SevenNet-l3i5 (machine-learned potential) run on KLaZr2O6 (Imm2, #44) finished: volume = 14.4 Å³ per atom
MACE-MPA-0 (machine-learned potential) run on ordered Hf0.25Zr0.25Ti0.5Se2 (P422, #89) (remark: without LO-TO splitting) finished: top optical phonon = 230 cm⁻¹
GGA-PBE run on ordered Ge1.5Si1.5N4 (P-6, #174), biaxial ε∥ = +0.75%, (0001) plane finished: computed band gap = 2.83 eV
GGA-PBEsol run on ZnSiO3 (R32) finished: elastic constant C33 = 432.2 GPa, elastic constant C44 = 86.68 GPa
PET-OMat-S (machine-learned potential) run on ordered Na0.5Li0.5FeF3 (Amm2, #38), +1% axial strain in the [001] direction (remark: doubtful: it relaxed to a cell whose proportions differ from the given one's by over 8%) finished: energy relative to the unstrained cell = 0.243 meV/atom, uniaxial stress, positive in tension = 0.667 GPa
revPBE run on ZrSnS4, 2D form finished: ionization potential = 6.57 eV
r²SCAN run on L12 Nb3Si finished: energy of formation = -0.28 eV per atom
r²SCAN run on LaY2AlO6 (Pmn21, #31) finished: mean electron mass = 0.53 electron masses
GGA-PBEsol run on Ni2PtCuAl2 (P-4m2, #115) finished: energy of formation = -0.18 eV per atom
WC run on FePt2Ni (P4/mmm, #123) finished: net moment = 1.17 μB per atom
PET-MAD-S 1.6 (machine-learned potential) run on ordered Mg0.5Cd0.5C6 (P6/mmm, #191), under an applied pressure of 15 GPa finished: volume = 10.0 Å³ per atom
GGA-PBEsol run on MnPtNi6 (P4/mmm, #123) finished: net moment = 0.88 μB per atom
GGA-PBE run on AgBiCrMoO8 (I-4, #82), biaxial ε∥ = -1%, (110) plane finished: volume = 13.4 Å³ per atom
revPBE run on PdNi (P-3m1, #164) finished: density of states within about 0.2 eV of the Fermi level = 1.897 states/eV per atom, mean Fermi velocity = 2.092 10⁵ m/s, spin polarisation near the Fermi level = -74.67 %, largest spin moment on one atom = 0.841 μB
DFT-LDA run on Zr2Sn3Se10 (C2/m), +3% biaxial strain in the (100) plane, other dimensions held finished: density of states within about 0.4 eV of the Fermi level = 0.292 states/eV per atom
GGA-PBE run on ZrNbCN (P4mm, #99), biaxial ε∥ = +1.5%, (001) plane finished: density of states within about 0.4 eV of the Fermi level = 0.396 states/eV per atom, energy relative to the unstrained cell = 10.17 meV/atom, mean in-plane stress, positive in tension = 8.997 GPa
HSE06@PBE run on ordered W0.5Mo0.5S1.5Se0.5 (Cm, #8) finished: computed smallest direct gap = 1.957 eV
PET-OMat-S (machine-learned potential) run on HfZr2TiO8 (C222), +1.5% shear strain between [010] and [100] finished: energy relative to the unstrained cell = 0.319 meV/atom, shear stress = 0.460 GPa
PBE+U run on Na3TlNi4F12 (Amm2, #38) finished: lattice constant a = 7.976 Å, lattice constant b = 7.884 Å, lattice constant c = 7.994 Å
GGA-PBEsol run on La2TiFeO6 (P4/mmm, #123), under an applied pressure of 5 GPa finished: volume = 11.1 Å³ per atom
DFT-LDA run on AlB5Sb6 (Amm2) (remark: doubtful: it includes the strain energy of another functional's geometry) finished: energy of formation = 0.91 eV per atom
revTPSS run on C54 TiGe2 (Fddd), -2.25% biaxial strain in the (001) plane finished: density of states within about 0.2 eV of the Fermi level = 0.370 states/eV per atom
LDA+U run on La2FeAlO6 (P4/mmm) finished: density of states within about 0.2 eV of the Fermi level = 0.038 states/eV per atom, spin polarisation near the Fermi level = -6.01 %
r²SCAN run on rock-salt CaS (Fm-3m), at 1.5 GPa finished: volume = 22.7 Å³ per atom [experiment: CaS (Fm-3m) at ambient pressure: volume 23.03 Å³/atom (diffraction)]